1. zinc-blende SeZn, -0.5% biaxial strain in the (001) plane: GGA-PBEsol volume 22.3 Å³ per atom; vs experimental value: unstrained SeZn (F-43m): volume = 22.76 Å³/atom (diffraction)
2. barium lead titanium oxide BaPbTi2O6 (Amm2, No. 38), +1.6% uniaxial strain along [001], other dimensions held: GGA-PBEsol (remark: doubtful) hole mass (harmonic mean over directions) 1.275 m_e
3. hafnium tin sulfide HfSnS4 (P-3m1, No. 164), at 2 GPa: LDA hole mass (harmonic mean over directions) 0.532 m_e
4. silver cobalt tin oxide Ag2CoSnO4 (C2/m, No. 12), spins alternating (010) planes: LDA (remark: doubtful: it includes the strain energy of another functional's geometry) energy relative to the ferromagnetic start 0.73 meV per Co atom